Benchmark for hexagonal Co2Ge (P63/mmc)

Lattice constant c: expt.: 5 Å (NiAs type, composition may deviate from nominal); 5.045 Å (NiAs type); 5.004 Å (X-ray diffraction) | calculated: r2SCAN meta-GGA 4.942 Å; DFT (PBE) 5.006 Å; DFT (PBEsol) 4.931 Å
Lattice constant a: expt.: 3.93 Å (NiAs type, composition may deviate from nominal); 3.914 Å (X-ray diffraction); 3.92 Å (NiAs type) | calculated: r2SCAN meta-GGA 3.957 Å; DFT (PBE) 4 Å; DFT (PBEsol) 3.948 Å
Band gap: expt.: 0 eV (hexagonal, metallic, no gap) | calculated: PBEsol+DMFT 0.00 eV; SCAN 0.00 eV; HSE12 0.00 eV; DFT-LDA 0.00 eV; r2SCAN meta-GGA 0.00 eV; PBEsol+SOC 0.00 eV; WC 0.00 eV; DFT (PBEsol) 0.00 eV; rev-vdW-DF2 0.00 eV; r2SCAN+rVV10 0.00 eV; DFT (PBE) 0.00 eV; WC+SOC 0.00 eV; AM05 0.00 eV; HSE06 hybrid DFT 0.00 eV